Simulation summary

Within HSE06, NbPd₂ [No. 71] (+2.4% (001) biaxial strain) is found to have a computed band gap of 0.0 eV. ZrHfS₃Se [No. 8] was studied in HSE06+D3(BJ), where its computed band gap equals 1.3 eV. cubic bismuth stannate (uniaxial strain ∥ [110]: -1%) was studied in HSE06, where its computed band gap equals 3.9 eV. In the lab, unstrained Bi2Sn2O7 (phase not stated) shows an optical gap of 2.79 eV (powder, direct-transition Tauc plot, UV-vis diffuse reflectance). Within HSE06, Be₂SnPbBi₄ [No. 82] (cell parameters taken from Be₂SnPbSb₄) is found to have a computed band gap of 0.0 eV. FrCs3H4O4 [P1] (P1 order with 50% unlike pairs) was studied in HSE06, where its computed band gap equals 4.9 eV. Within HSE06, Zr₃W₂ [No. 139] (uniaxial strain ∥ [001]: +0.8%) is found to have a computed band gap of 0.0 eV. MnCo₄Ga₃ [No. 47] was studied in PBEsol+DMFT, where its computed band gap equals 0.0 eV. Within evGW@r²SCAN, Sn₂Ge₅Se₃Te₄ [No. 8] (+2% (100) biaxial strain) is found to have a computed band gap of 0.2 eV. Pb₇SnSe₈ [No. 225] (+1% (001) biaxial strain) was studied in HSE06, where its computed band gap equals 0.4 eV. Within HSE06, ScGaInAlN₄ [No. 6] is found to have a computed band gap of 2.9 eV. Within HSE06, Na₂CdSnSSe₃ [No. 8] is found to have a computed band gap of 1.9 eV. Within HSE06, Ca₃ZnO [No. 221] (-1% (110) biaxial strain) is found to have a computed band gap of 0.0 eV. Within PBEsol, InRu2P [Cmcm] is found to have a computed band gap of 0.0 eV. Within DD-RSH-CAM, tetragonal LaVO4 [I41/amd] is found to have a computed band gap of 6.2 eV. As measured, LaVO4 (monoclinic monazite, P21/c) has a band gap of 3.5 eV (powder). Within optPBE-vdW, MnCo₅Ga₆ [No. 65] (cell parameters taken from MnCo₅Al₆) is found to have a computed band gap of 0.0 eV. Within HISS, PtCoNi2Si8 [R-3m] (at 6 GPa) is found to have a computed band gap of 0.0 eV. C36H30S6 [P-1] was studied in HSE06+D3, where its computed band gap equals 1.8 eV. Within AM05, Sr₂MnNbO₆ [No. 87] is found to have a computed band gap of 0.0 eV. KMn₄As₃ [No. 123] was studied in PBEsol+DMFT, where its computed band gap equals 0.0 eV. Within LDA, zinc telluride [No. 160] is found to have a computed band gap of 1.4 eV. In experiments on ZnTe (cubic, F-43m), the band gap is 2.2 eV (298 K). Within vdW-DF, SrNiMnGe₂ [No. 119] is found to have a computed band gap of 0.0 eV. Pb₃Si₃N₈ [No. 174] (+0.8% (0001) biaxial strain) was studied in HSE06, where its computed band gap equals 1.2 eV. AuS₂Cl [No. 20] (uniaxial strain ∥ [100]: +0.5%) was studied in HSE06+D3, where its computed band gap equals 1.7 eV. KAgCl₃ [No. 167] was studied in PBEsol, where its computed band gap equals 0.0 eV.